{"compound": "ottemannite ditin trisulfide", "method": "rVV10", "remark": "without LO-TO splitting", "ω_max(Γ) [cm-1]": 294}
{"compound": "tetragonal HfZrGe2O8", "space_group": "I-4", "system": "biaxially strained by +2% in the (100) plane", "method": "MACE-MPA-0 (machine-learned potential)", "strain energy Es [meV/atom]": 9.236, "direction-averaged in-plane stress σip (positive for tension) [GPa]": 6.683}
{"compound": "PbSnSSe", "space_group": "P4/mmm", "system": "-1% uniaxial strain along [110]", "method": "DFT (LDA)", "average strain perpendicular to the loading direction [%]": 0.086}
{"compound": "orthorhombic titanium hafnium molybdenum silicide (Ti2HfMoSi4)", "space_group": "Pmm2", "method": "PET-OMat-S (machine-learned potential)", "formation energy from the elements [eV/atom]": -0.40}
{"compound": "Pt2IrAg", "space_group": "C2/m", "method": "SevenNet-l3i5 (machine-learned potential)", "remark": "without LO-TO splitting", "ω_max(Γ) [cm-1]": 200}
{"compound": "GeBi2Te4", "system": "atomically thin sheet, uniaxially strained in-plane by +1%, normal to a shortest lattice vector", "method": "DFT-PBEsol", "remark": "doubtful", "ionization potential (IP) [eV]": 4.69}
{"compound": "purple gold (AuAl2)", "system": "-1.6% [001] uniaxial strain", "method": "PET-OMat-S (machine-learned potential)", "cell volume per atom [Å^3/atom]": 18.5, "observed": "unstrained AuAl2 (Fm-3m): volume 18.00 Å³/atom (diffraction)"}
{"compound": "hexagonal indium gallium telluride (InGaTe2)", "space_group": "P-6m2", "method": "r²SCAN+D4", "remark": "doubtful: it includes the strain energy of another functional's geometry", "formation energy from the elements [eV/atom]": -0.42}
{"compound": "cubic Ag2SeBr6", "space_group": "Fm-3m", "method": "DFT-PBEsol", "minimum optical phonon frequency ω_min at the Γ point (imaginary modes negative) [cm-1]": -91.21}
{"compound": "rhombohedral indium aluminum gallium oxide (In2AlGaO6)", "space_group": "R3", "system": "under 6 GPa pressure", "method": "GLLB-SC", "calculated VBM–CBM gap [eV]": 4.51}
{"compound": "orthorhombic MnFePtNi intermetallic", "space_group": "Pmmm", "system": "biaxially strained by +1.6% in the (010) plane", "method": "DFT-PBE", "distance from platinum to the furthest atom in its first coordination sphere [angstrom]": 2.681, "εzz (z normal to the (010) plane) [%]": -2.273}
{"compound": "SnHgZnTe3", "space_group": "Cm", "method": "MACE-MPA-0+D3(BJ) (machine-learned potential)", "minimum optical phonon frequency ω_min at the Γ point (imaginary modes negative) [cm-1]": 21.52}
{"compound": "monoclinic TiHfCN", "space_group": "Cm", "method": "PET-OMAD-S (machine-learned potential)", "bulk modulus B0 [GPa]": 245}
{"compound": "trigonal InAlPBi", "space_group": "P3m1", "system": "in the unit cell of InAlPSb", "method": "DFT-PBE", "electronic density of states near the Fermi level (within about 0.2 eV) [states/eV per atom]": 0.246, "avg. Fermi velocity vF [10⁵ m/s]": 3.362}
{"compound": "tetragonal NiMn intermetallic", "space_group": "P4/mmm", "system": "in the unit cell of PtMn", "method": "DFT-PBEsol", "remark": "doubtful: the run may have ended in a false, metastable or unconverged electronic or spin state", "electronic density of states near the Fermi level (within about 0.4 eV) [states/eV per atom]": 0.884, "largest local magnetic moment (spin contribution) [μ_B]": 3.542}
{"compound": "trigonal cadmium tin antimonide (CdSnSb2)", "space_group": "P3m1", "method": "vdW-DF-C09", "electronic density of states near the Fermi level (within about 0.2 eV) [states/eV per atom]": 0.248}